Simulation summary

InAl2BN4 (P-42m), +1% uniaxial strain along [001] / PBEsol on HSE06 bands with spin–orbit coupling / orientation-averaged electron mobility at room temperature: 797.4 cm² V⁻¹ s⁻¹ / μ_e along the stress axis at room temperature: 613.7 cm² V⁻¹ s⁻¹ / mean transverse electron mobility (⊥ to the loading axis, 300 K): 889.2 cm² V⁻¹ s⁻¹ / 300 K hole mobility μ_p, avg. over crystal directions: 177.2 cm² V⁻¹ s⁻¹ / μ_h along the stress axis at room temperature: 321.9 cm² V⁻¹ s⁻¹ / mean hole mobility transverse to the applied stress at room temperature: 104.9 cm² V⁻¹ s⁻¹
wurtzite ZnS (P63mc, hexagonal), (0001) in-plane biaxial strain of +3% / PBEsol on HSE06 bands with spin–orbit coupling / orientation-averaged electron mobility at room temperature: 398.7 cm² V⁻¹ s⁻¹ / mean μ_e in the strained plane at room temperature: 403.9 cm² V⁻¹ s⁻¹ / 300 K electron mobility, perpendicular to the plane of strain: 388.3 cm² V⁻¹ s⁻¹ / 300 K hole mobility μ_p, avg. over crystal directions: 59.24 cm² V⁻¹ s⁻¹ / average μ_h in the strain plane at room temperature: 34.30 cm² V⁻¹ s⁻¹ / hole mobility μ_⊥ at room temperature (perpendicular to the strain plane): 109.1 cm² V⁻¹ s⁻¹; vs expt.: ZnS (phase not stated): electron mobility 165 cm²/(V s) (300 K, undoped); unstrained ZnS (phase not stated): hole mobility 10 cm²/(V s) (300 K, high-purity)
cubic CdTe, (110) in-plane biaxial strain of -1.5% / PBEsol on HSE06 bands with spin–orbit coupling / orientation-averaged electron mobility at room temperature: 1314 cm² V⁻¹ s⁻¹ / mean μ_e in the strained plane at room temperature: 1304 cm² V⁻¹ s⁻¹ / 300 K electron mobility, perpendicular to the plane of strain: 1333 cm² V⁻¹ s⁻¹ / 300 K hole mobility μ_p, avg. over crystal directions: 154.6 cm² V⁻¹ s⁻¹ / average μ_h in the strain plane at room temperature: 188.5 cm² V⁻¹ s⁻¹ / hole mobility μ_⊥ at room temperature (perpendicular to the strain plane): 86.86 cm² V⁻¹ s⁻¹; vs expt.: unstrained CdTe (F-43m): hole mobility 100 cm²/(V s) (295 K); unstrained CdTe (zincblende, F-43m): electron mobility 1000 cm²/(V s) (300 K)
3C-SiC (F-43m, cubic) / PBEsol on HSE06 bands with spin–orbit coupling / orientation-averaged electron mobility at room temperature: 2043 cm² V⁻¹ s⁻¹ / 300 K hole mobility μ_p, avg. over crystal directions: 169.3 cm² V⁻¹ s⁻¹; vs expt.: electron mobility 950 cm²/(V s) (zincblende, 298 K), hole mobility 40 cm²/(V s) (3C, 298 K)
B3N2P (I-4m2), -2% biaxial strain in the (100) plane / PBEsol on HSE06 bands with spin–orbit coupling / orientation-averaged electron mobility at room temperature: 690.2 cm² V⁻¹ s⁻¹ / mean μ_e in the strained plane at room temperature: 570.5 cm² V⁻¹ s⁻¹ / 300 K electron mobility, perpendicular to the plane of strain: 929.7 cm² V⁻¹ s⁻¹ / average μ_h in the strain plane at room temperature: 405.5 cm² V⁻¹ s⁻¹
HfPtSi (F-43m), +2.4% biaxial strain in the (001) plane / PBEsol on HSE06 bands with spin–orbit coupling / orientation-averaged electron mobility at room temperature: 51.53 cm² V⁻¹ s⁻¹ / mean μ_e in the strained plane at room temperature: 63.03 cm² V⁻¹ s⁻¹ / 300 K electron mobility, perpendicular to the plane of strain: 28.53 cm² V⁻¹ s⁻¹ / 300 K hole mobility μ_p, avg. over crystal directions: 248.3 cm² V⁻¹ s⁻¹ / average μ_h in the strain plane at room temperature: 233.1 cm² V⁻¹ s⁻¹ / hole mobility μ_⊥ at room temperature (perpendicular to the strain plane): 278.9 cm² V⁻¹ s⁻¹
AuCs (Pm-3m, cubic), (001) in-plane biaxial strain of -1% / PBEsol on HSE06 bands with spin–orbit coupling / orientation-averaged electron mobility at room temperature: 177.6 cm² V⁻¹ s⁻¹ / mean μ_e in the strained plane at room temperature: 169.7 cm² V⁻¹ s⁻¹ / 300 K electron mobility, perpendicular to the plane of strain: 193.3 cm² V⁻¹ s⁻¹ / 300 K hole mobility μ_p, avg. over crystal directions: 428.7 cm² V⁻¹ s⁻¹ / average μ_h in the strain plane at room temperature: 434.4 cm² V⁻¹ s⁻¹ / hole mobility μ_⊥ at room temperature (perpendicular to the strain plane): 417.5 cm² V⁻¹ s⁻¹
Cd2STe (P-4m2) / PBEsol on HSE06 bands with spin–orbit coupling / orientation-averaged electron mobility at room temperature: 674.6 cm² V⁻¹ s⁻¹ / electron mobility perpendicular to the c axis at room temperature: 675.0 cm² V⁻¹ s⁻¹ / mobility of electrons parallel to the c axis at room temperature: 673.6 cm² V⁻¹ s⁻¹ / 300 K hole mobility μ_p, avg. over crystal directions: 114.4 cm² V⁻¹ s⁻¹ / hole mobility within the (001) plane at room temperature: 142.1 cm² V⁻¹ s⁻¹ / μ_h,c (300 K): 59.08 cm² V⁻¹ s⁻¹
GaAl2N3 (P-3m1, trigonal) / PBEsol on HSE06 bands with spin–orbit coupling / orientation-averaged electron mobility at room temperature: 502.0 cm² V⁻¹ s⁻¹ / electron mobility perpendicular to the c axis at room temperature: 486.0 cm² V⁻¹ s⁻¹ / mobility of electrons parallel to the c axis at room temperature: 533.9 cm² V⁻¹ s⁻¹
c-BP, uniaxial strain ε = -1% along [111] / PBEsol on HSE06 bands with spin–orbit coupling / orientation-averaged electron mobility at room temperature: 1227 cm² V⁻¹ s⁻¹ / μ_e along the stress axis at room temperature: 1099 cm² V⁻¹ s⁻¹ / mean transverse electron mobility (⊥ to the loading axis, 300 K): 1291 cm² V⁻¹ s⁻¹ / 300 K hole mobility μ_p, avg. over crystal directions: 2251 cm² V⁻¹ s⁻¹ / μ_h along the stress axis at room temperature: 4870 cm² V⁻¹ s⁻¹ / mean hole mobility transverse to the applied stress at room temperature: 940.9 cm² V⁻¹ s⁻¹; vs expt.: unstrained BP (F-43m): electron mobility 40 cm²/(V s) (300 K), hole mobility 70 cm²/(V s) (300 K)
Cd2SSe (P-4m2) / PBEsol on HSE06 bands with spin–orbit coupling / orientation-averaged electron mobility at room temperature: 538.9 cm² V⁻¹ s⁻¹ / electron mobility perpendicular to the c axis at room temperature: 544.0 cm² V⁻¹ s⁻¹ / mobility of electrons parallel to the c axis at room temperature: 528.7 cm² V⁻¹ s⁻¹ / mean μ_e in the strained plane at room temperature: 544.0 cm² V⁻¹ s⁻¹ / 300 K electron mobility, perpendicular to the plane of strain: 528.7 cm² V⁻¹ s⁻¹ / 300 K hole mobility μ_p, avg. over crystal directions: 42.91 cm² V⁻¹ s⁻¹
AlGaN2 (P4/mmm, tetragonal), uniaxial strain ε = +0.75% along [110] / PBEsol on HSE06 bands with spin–orbit coupling / orientation-averaged electron mobility at room temperature: 958.0 cm² V⁻¹ s⁻¹ / μ_e along the stress axis at room temperature: 846.2 cm² V⁻¹ s⁻¹ / mean transverse electron mobility (⊥ to the loading axis, 300 K): 1014 cm² V⁻¹ s⁻¹; vs expt.: Al0.5Ga0.5N (alloy, P63mc): electron mobility 74 cm²/(V s) (film, 4.4e+18 carriers per cm³, n-type, Si-In co-doped)